Q: What does r2SCAN+D3(BJ) give for P$_{Se}$ (site 5 of 8) in HfZrTi$_2$Se$_8$ [P3m1, trigonal] (doped with 4.17% phosphorus)?
A: The lattice parameter a is 3.665 Å, the c-axis length is 23.98 Å, the ⟨d⟩ from the doped site to its 3 NNs is 2.431 Å and the per-atom volume change ΔV/V$_0$ is -1.326 %.

Task: estimate the GGA-PBEsol result for manganese bismuth [P6$_3$/mmc, hexagonal].
Answer: lattice parameter a 4.233 Å, c-axis length 5.657 Å, volumetric mass density 9.986 g/cc, nearest-neighbor distance averaged over all atoms 2.824 Å and min. internuclear distance 2.824 Å
When MnBi (P63/mmc) is measured, a = 4.27, c = 6.15 Å (NiAs type) and the density is 9040 kg/m³ (NiAs type).

Task: estimate the DFT-LDA result for calcium tin oxide [Pnma, orthorhombic].
Answer: lattice parameter a 5.649 Å, b-axis length 7.819 Å, c-axis length 5.455 Å, volumetric mass density 5.700 g/cc, nearest-neighbor distance averaged over all atoms 2.101 Å and mean separation ⟨d⟩ between tin and its 6 closest neighbors 2.056 Å
When CaSnO3 (Pnma) is measured, a = 3.93 Å (E2_1 (perovskite type), on the paper's own axes) and the density is 5.572 g/cm³ (perovskite type, X-ray cell volume).

Task: estimate the GGA-PBE result for Ge substituting for Si in LaRuSi [P4/nmm] (1 in 8).
Answer: lattice parameter a 4.265 Å, c-axis length 7.165 Å, ⟨d⟩ from the doped site to its 4 NNs 2.533 Å and per-atom volume change ΔV/V$_0$ 0.451 %

Q: What does GGA-PBEsol give for BaSrGa$_3$Al [P3m1, trigonal]?
A: The lattice parameter a is 4.389 Å, the c-axis length is 9.785 Å, the volumetric mass density is 4.690 g/cc, the nearest-neighbor distance averaged over all atoms is 2.857 Å and the min. internuclear distance is 2.534 Å.

Q: What does GGA-PBEsol give for β-molybdenum monoboride [Cmcm, orthorhombic]?
A: The lattice parameter a is 3.132 Å, the b-axis length is 8.455 Å, the c-axis length is 3.068 Å, the volumetric mass density is 8.727 g/cc, the nearest-neighbor distance averaged over all atoms is 2.073 Å and the min. internuclear distance is 1.840 Å.
In experiments on it, a = 3.142, b = 8.496, c = 3.072 Å (on the paper's own axes) and the density is 8.4 g/cm³ (β).

Task: estimate the PBE+D3(BJ) result for ReMoS$_2$Se$_2$ [C2/m, monoclinic].
Answer: lattice parameter a 25.44 Å, b-axis length 3.171 Å, c-axis length 5.523 Å and conventional unit cell angle β 102.4 °

Q: What does GGA-PBEsol give for ZrWCO [R3m]?
A: The lattice parameter a is 3.135 Å and the c-axis length is 16.41 Å.